DFT results

According to BEEF-vdW, cubic TiCu2Al in No. 221 has a total magnetic moment per atom of 0.18 μ_B/atom.
According to DFT-r2SCAN, tetragonal YFeCd5 in No. 123 (+1.6% biaxial strain in (110), no Poisson relaxation) (remark: not the ground state) has a density of states N(E) averaged over approximately EF ± 0.4 eV of 0.638 states/eV per atom and a maximum atom-resolved spin moment of 2.898 Bohr magnetons.
According to PBEsol+D3(BJ), rhombohedral CdSnO3 in No. 155 has a c33 of 194.0 GPa, a c44 of 50.57 GPa, a polycrystalline Poisson's ratio ν (Hill average) of 0.352, a polycrystalline longitudinal sound velocity of 5.570 km s⁻¹, an aggregate shear-wave velocity VS of 2.663 km s⁻¹ and a ΘD (elastic) of 380.1 K. In the lab, CdSnO3 (perovskite structure, Pnma) shows a longitudinal speed of sound of 6.33 km/s (polycrystal) and a transverse speed of sound of 3.38 km/s (polycrystal).
At the DFT (LDA) level, TaTiCo4Al2 in P4/mmm shows a density of states N(E) averaged over approximately EF ± 0.2 eV of 0.872 states/eV per atom, a DOS spin polarization near EF of 1.82 % and a maximum atom-resolved spin moment of 0.477 Bohr magnetons.
At the DFT-PBEsol level, tetragonal Na2H4AlO4Cl in No. 129 shows an εs of 5.7.
At the r²SCAN+rVV10 level, orthorhombic Ta2NbWSe8 in No. 25 (biaxial ε∥ = +1.5%, (010) plane) shows a calculated E_gap of 0.00 eV.
At the PET-OMat-S (machine-learned potential) level, TiPd7 in P-6m2 (remark: without LO-TO splitting) shows a highest Γ-point phonon frequency of 213 1/cm.
According to PET-OMAD-S (machine-learned potential), monoclinic Co6SiGe3 in No. 8 (uniaxial strain ∥ [001]: -2.4%) has a strain energy of 5.474 meV/atom and a uniaxial stress σ (positive in tension) of -6.099 GPa.
At the DFT-PBEsol level, Fe2Ni3Ge in P-3m1 (at 4.5 GPa) shows a density of states N(E) averaged over approximately EF ± 0.4 eV of 0.852 states/eV per atom, a DOS spin polarization near EF of -35.41 % and a maximum atom-resolved spin moment of 2.632 Bohr magnetons.
At the SG4 level, orthorhombic K2BaIrO5 in No. 71 (biaxial ε∥ = -0.5%, (001) plane) shows a V/N of 15.5 Å3/atom.
According to DFT-r2SCAN, orthorhombic Ni4B3 has a cell parameter a of 11.84 Å, a b-axis length of 2.979 Å, a unit-cell edge length c of 6.515 Å, a mass per unit volume of 7.720 g/cc, a mean NN distance of 1.985 Å and a shortest Ni nearest-neighbour distance of 2.009 Å. In the lab, it shows a = 11.954, b = 2.982, c = 6.568 Å (diffraction, on the paper's own axes) and a density of 7.55 g/cm³ (o-Ni4B3, orthorhombic).
According to PBEsol+D3(BJ), orthorhombic Ca2GeAs2 in No. 36 (remark: doubtful: the gap is so narrow that the bands may be crossed or inverted) has a calculated E_gap of 0.08 eV.
According to rVV10, In2Te2ClBr in Cm has a hole effective mass (harmonic mean over directions) of 1.053 m_0, a polycrystalline shear modulus in the Voigt-Reuss-Hill approximation of 6.67 GPa, an isotropic Young's modulus in the Voigt–Reuss–Hill (VRH) scheme of 17.64 GPa and a polycrystalline Poisson's ratio ν (Hill average) of 0.322.
According to DFT (LDA), C34H28N4 in C2/m (at 6 GPa) has a V/N of 7.2 Å3/atom. In experiments on C34H28N4 (C2/m) at ambient pressure, the volume is 10.25 Å³/atom (296 K, diffraction).
At the r²SCAN+rVV10+SOC level, ScInS2 in P63/mmc (+0.5% biaxial strain in the (10-10) plane) shows a calculated Eg^dir of 1.592 eV.
At the DFT-HSE06 level, AlIn2GaN4 in I-4 shows a calculated E_gap of 2.08 eV.